Task: estimate the PBE+D3 result for trigonal tellurium (P3_121, No. 152) (ε = +3% along [1-100], all other strain components zero) (remark: without LO-TO splitting).
Answer: highest Γ-point phonon frequency 137 cm^-1
As measured, unstrained Te (P3221) has a highest zone-centre phonon of 142 cm⁻¹ (Raman).

Q: What does GFN1-xTB (tight binding) give for WMoS2Se2 (P-6m2, No. 187) ((0001)-plane biaxial strain: -1.5%) (remark: doubtful: it relaxed to a cell whose proportions differ from the given one's by over 8%; without LO-TO splitting)?
A: The highest Γ-point phonon frequency is 405 cm^-1.